- BaSi6N8 (space group Imm2), +1% biaxial strain in the (100) plane: r2SCAN meta-GGA hole mass (harmonic mean over directions) 1.608 m_e, energy relative to the unstrained cell 2.645 meV/atom, mean in-plane stress, positive in tension 3.786 GPa
- CsCl-type MgAg: DFT (PBEsol) density of states within about 0.2 eV of the Fermi level 0.286 states/eV per atom, mean Fermi velocity 12.87 10⁵ m/s, melting point 1110 K; vs lab value: melting point = 1093 K